Simulation summary

When KTe$_{5}$Tl in Cm is calculated with r2SCAN+rVV10, the thallium 6s density of states at the Fermi energy per eV per thallium atom is 0.00, the thallium 6p density of states at the Fermi energy per eV per thallium atom is 0.005, the tellurium 5s density of states at the Fermi energy per eV per tellurium atom is 0.001 and the tellurium 5p density of states at the Fermi energy per eV per tellurium atom is 0.019. We ran r2SCAN+rVV10 on BaFeP in P4/nmm and found that its principal EFG component V$_{zz}$ at the P site is 0.50 ×10²¹ V/m² and its EFG asymmetry parameter η at the P site is 0.76. We ran HSE06 hybrid DFT on Ir$_{5}$O$_{15}$Sr$_{6}$ in R32 and found that its computed minimum vertical gap between the valence and conduction bands is 1.47 eV. We ran r2SCAN+rVV10 on BiKYb in P4/nmm and found that its first-neighbor distance r(Yb–Bi) is 3.19 angstrom and its first-neighbor distance r(K–Bi) is 3.58 angstrom. When Ag6Au5Ga in C2/m is calculated with r2SCAN meta-GGA, the shortest Au–Au bond length is 2.83 angstrom, the first-neighbor distance r(Au–Ga) is 2.84 angstrom and the shortest Ag–Ag bond length is 2.86 angstrom. We ran r2SCAN meta-GGA on GaRh$_{2}$Zn$_{6}$ in C2/m and found that its (ρλ)_max (worst transport axis) is 15.6 ×10⁻¹⁶ Ω m². When Hf$_{2}$Pd$_{3}$ in C2/m is calculated with r2SCAN meta-GGA, the V/N is 17.4 Å^3/atom. We ran r2SCAN meta-GGA on PdS$_{5}$Ta$_{2}$ in C2/m and found that its C44 is 21.5 GPa, its C55 is 2.1 GPa, its C66 is 29.5 GPa, its C15 is -1.6 GPa, its C25 is 0.0 GPa and its C35 is 4.1 GPa. We ran r2SCAN meta-GGA on Ni4Ir in I4/m and found that its volume scaling exponent of the magnetic moment is 1.15 and its K is 238 GPa. When LaRuPtGe2 in P4/nmm is calculated with r2SCAN meta-GGA (remark: metallic, and in good metals electrons carry most of the heat), the bulk-to-shear modulus ratio is 2.66, the longitudinal sound velocity is 4.56 km s⁻¹, the transverse sound velocity is 2.28 km s⁻¹, the average speed of sound is 2.56 km s⁻¹, the Debye temperature T$_{D}$ is 286 K and the minimum lattice thermal conductivity κ$_{min}$ is 0.71 W m⁻¹ K⁻¹. When half-Heusler GeIrTa is calculated with r2SCAN meta-GGA, the number of electrons in occupied 5d states per Ta atom is 3.8, the band center ε_5d − E$_{VBM}$ of occupied Ta states is -2.38 eV, the number of electrons in occupied 5d states per Ir atom is 7.9, the band center ε_5d − E$_{VBM}$ of occupied Ir states is -3.30 eV, the number of electrons in occupied 4s states per Ge atom is 1.4 and the band center ε_4s − E$_{VBM}$ of occupied Ge states is -8.93 eV. When CuNa$_{2}$O$_{7}$P$_{2}$ in C2/c is calculated with r2SCAN+U, the V/N is 12.7 Å^3/atom. Experiment gives it a volume of 12.77 Å³/atom (diffraction).